Simulation summary

Q: What does GGA-PBEsol give for ordered Mg$_{0.5}$Cd$_{0.5}$In$_{2}$O$_{4}$ (space group F-43m)?
A: The lattice constant a is 9.089 angstrom, the density ρ is 6.405 g/cm3, the avg. NN distance r$_{NN}$ is 2.134 angstrom, the shortest O nearest-neighbour distance is 2.070 angstrom and the maximum first-shell bond length around oxygen is 2.208 angstrom.

Q: What does PBE+U give for MgCrVO5 (space group C2/c)?
A: The lattice constant a is 6.401 angstrom, the unit cell dimension b is 8.722 angstrom, the lattice constant c is 7.100 angstrom and the conventional unit-cell parameter β is 113.4 deg.

Q: What does DFT-LDA give for Ir$_{3}$O$_{8}$Rh (space group Cmmm)?
A: The lattice constant a is 6.282 angstrom, the unit cell dimension b is 6.303 angstrom, the lattice constant c is 6.260 angstrom, the density ρ is 10.82 g/cm3, the avg. NN distance r$_{NN}$ is 1.941 angstrom and the shortest O nearest-neighbour distance is 1.936 angstrom.

Q: What does GGA-PBE give for O$_{2}$SZn$_{3}$ (space group Imm2)?
A: The lattice constant a is 3.473 angstrom, the unit cell dimension b is 10.42 angstrom, the lattice constant c is 4.823 angstrom, the density ρ is 4.952 g/cm3 and the avg. NN distance r$_{NN}$ is 2.059 angstrom.

Q: What does rev-vdW-DF2 give for WMoTe4 (space group C2/m) (+0.8% uniaxial strain along [001])?
A: The lattice constant a is 28.78 angstrom, the unit cell dimension b is 3.530 angstrom, the lattice constant c is 6.174 angstrom, the density ρ is 8.566 g/cm3, the avg. NN distance r$_{NN}$ is 2.734 angstrom and the shortest Mo nearest-neighbour distance is 2.732 angstrom.

Task: estimate the r²SCAN result for GeSiTaTi (space group Pmm2) (uniaxial [010] strain of -1%).
Answer: lattice constant a 3.572 angstrom, unit cell dimension b 7.552 angstrom, lattice constant c 4.680 angstrom, density ρ 8.668 g/cm3, avg. NN distance r$_{NN}$ 2.588 angstrom and shortest Si nearest-neighbour distance 2.546 angstrom

Task: estimate the r²SCAN result for LiNiO$_{7}$P$_{2}$ (space group C2) ((100) plane strained biaxially by -1.6%).
Answer: lattice constant a 6.626 angstrom, unit cell dimension b 7.770 angstrom, lattice constant c 4.367 angstrom, density ρ 3.680 g/cm3, avg. NN distance r$_{NN}$ 1.594 angstrom and shortest Ni nearest-neighbour distance 1.857 angstrom

Measurements on Sr3Ir2O7 (Ccce) find a = 5.522 Å (diffraction, on the paper's own axes).
Task: estimate the r²SCAN result for Sr3Ir2O7 (space group Ccce) (+1% uniaxial strain along [100]).
Answer: lattice constant a 5.557 angstrom, unit cell dimension b 20.91 angstrom, lattice constant c 5.476 angstrom, density ρ 7.925 g/cm3, avg. NN distance r$_{NN}$ 2.119 angstrom and shortest O nearest-neighbour distance 2.002 angstrom

Experiment gives FeCO3 (R-3c) a = 4.72, c = 15.46 Å (siderite) and a density of 3.9 g/cm³ (siderite).
Task: estimate the GGA-PBEsol result for siderite (FeCO3) (space group R-3c).
Answer: lattice constant a 4.674 angstrom, lattice constant c 14.89 angstrom, density ρ 4.098 g/cm3, avg. NN distance r$_{NN}$ 1.455 angstrom, shortest C nearest-neighbour distance 1.292 angstrom and maximum first-shell bond length around carbon 1.292 angstrom

Task: estimate the r²SCAN result for Hf$_{3}$Si$_{5}$Ti$_{2}$Zr$_{2}$ (space group C2) (under 1.5 GPa).
Answer: lattice constant a 9.504 angstrom, unit cell dimension b 8.490 angstrom, lattice constant c 5.180 angstrom, density ρ 7.582 g/cm3, avg. NN distance r$_{NN}$ 2.713 angstrom and shortest Si nearest-neighbour distance 2.653 angstrom

Q: What does GGA-PBE give for GaAl4As4Sb (space group R3m)?
A: The lattice constant a is 4.127 angstrom, the lattice constant c is 50.60 angstrom, the density ρ is 4.000 g/cm3, the avg. NN distance r$_{NN}$ is 2.501 angstrom, the shortest Sb nearest-neighbour distance is 2.605 angstrom and the maximum first-shell bond length around antimony is 2.681 angstrom.

Experimentally, Ga2O3 (R-3c) has a = 4.979, c = 13.429 Å (α (corundum type), 297 K, X-ray diffraction) and a density of 6.44 g/cm³ (corundum, calculated from unit cell).
Task: estimate the GGA-PBE result for alpha-Ga$_{2}$O$_{3}$.
Answer: lattice constant a 5.066 angstrom, lattice constant c 13.64 angstrom, density ρ 6.159 g/cm3, avg. NN distance r$_{NN}$ 1.955 angstrom, shortest Ga nearest-neighbour distance 1.955 angstrom and maximum first-shell bond length around gallium 2.108 angstrom

Q: What does GGA-PBEsol give for CuO$_{6}$SbSr$_{2}$ (space group Fm-3m)?
A: The lattice constant a is 7.879 angstrom, the density ρ is 6.199 g/cm3, the avg. NN distance r$_{NN}$ is 2.126 angstrom, the shortest Cu nearest-neighbour distance is 1.958 angstrom and the maximum first-shell bond length around copper is 1.958 angstrom.

When unstrained SrCd2As2 (P-3m1) is measured, a = 4.46, c = 7.42 Å.
Task: estimate the GGA-PBEsol result for SrCd2As2 (space group P-3m1) (+2.4% biaxial strain in the (0001) plane).
Answer: lattice constant a 4.548 angstrom, lattice constant c 7.213 angstrom, density ρ 5.941 g/cm3, avg. NN distance r$_{NN}$ 2.841 angstrom, shortest As nearest-neighbour distance 2.757 angstrom and maximum first-shell bond length around arsenic 3.178 angstrom

Q: What does GGA-PBEsol give for ordered Mg$_{0.25}$Cd$_{0.25}$Zn$_{0.5}$O (space group P3m1)?
A: The lattice constant a is 3.308 angstrom, the lattice constant c is 21.65 angstrom, the density ρ is 5.367 g/cm3 and the avg. NN distance r$_{NN}$ is 1.989 angstrom.

Q: What does PBE+D3(BJ) give for TiReS2Se2 (space group P-6m2) (-0.75% biaxial strain in the (0001) plane)?
A: The lattice constant a is 3.284 angstrom, the lattice constant c is 11.74 angstrom, the density ρ is 6.905 g/cm3, the avg. NN distance r$_{NN}$ is 2.469 angstrom, the shortest Re nearest-neighbour distance is 2.518 angstrom and the maximum first-shell bond length around rhenium is 2.518 angstrom.

Task: estimate the GGA-PBE result for CoCu (space group C2/m).
Answer: lattice constant a 9.083 angstrom, unit cell dimension b 2.518 angstrom, lattice constant c 4.424 angstrom, density ρ 8.874 g/cm3, avg. NN distance r$_{NN}$ 2.443 angstrom and conventional unit-cell parameter β 115.1 deg

Q: What does GGA-PBEsol give for ordered Ta$_{0.5}$Nb$_{0.5}$N (space group Pmm2) ((001) plane strained biaxially by +1%)?
A: The lattice constant a is 2.893 angstrom, the unit cell dimension b is 2.960 angstrom, the lattice constant c is 5.046 angstrom, the density ρ is 11.60 g/cm3, the avg. NN distance r$_{NN}$ is 2.219 angstrom and the shortest Ta nearest-neighbour distance is 2.205 angstrom.

Q: What does GGA-PBEsol give for CdMnS$_{3}$Zn (space group Imm2)?
A: The lattice constant a is 3.869 angstrom, the unit cell dimension b is 3.886 angstrom, the lattice constant c is 16.82 angstrom, the density ρ is 4.319 g/cm3, the avg. NN distance r$_{NN}$ is 2.364 angstrom and the shortest Zn nearest-neighbour distance is 2.330 angstrom.

Task: estimate the GGA-PBEsol result for NbO$_{5}$Ta (space group Pm) ((001) plane strained biaxially by -1.5%).
Answer: lattice constant a 3.782 angstrom, unit cell dimension b 3.798 angstrom, lattice constant c 6.845 angstrom, density ρ 6.221 g/cm3, avg. NN distance r$_{NN}$ 1.901 angstrom and shortest Nb nearest-neighbour distance 1.866 angstrom

Q: What does DFT-LDA give for NbWCN (space group Cm)?
A: The lattice constant a is 7.566 angstrom, the unit cell dimension b is 2.903 angstrom, the lattice constant c is 5.034 angstrom, the density ρ is 12.17 g/cm3 and the avg. NN distance r$_{NN}$ is 2.161 angstrom.

Q: What does GGA-PBEsol give for B$_{2}$CGePb (space group Ima2) (under 3 GPa)?
A: The lattice constant a is 8.435 angstrom, the unit cell dimension b is 6.421 angstrom, the lattice constant c is 5.557 angstrom, the density ρ is 6.918 g/cm3, the avg. NN distance r$_{NN}$ is 1.875 angstrom and the shortest Ge nearest-neighbour distance is 1.976 angstrom.

Q: What does r²SCAN give for Co$_{6}$Ge$_{3}$Si$_{3}$Zr (space group P-6m2)?
A: The lattice constant a is 4.948 angstrom, the lattice constant c is 7.551 angstrom, the density ρ is 7.746 g/cm3 and the avg. NN distance r$_{NN}$ is 2.374 angstrom.

Task: estimate the GGA-PBEsol result for Si3CO8 (space group C2) (+0.75% biaxial strain in the (001) plane).
Answer: lattice constant a 6.618 angstrom, unit cell dimension b 6.610 angstrom, lattice constant c 6.515 angstrom, density ρ 2.614 g/cm3, avg. NN distance r$_{NN}$ 1.522 angstrom and shortest O nearest-neighbour distance 1.384 angstrom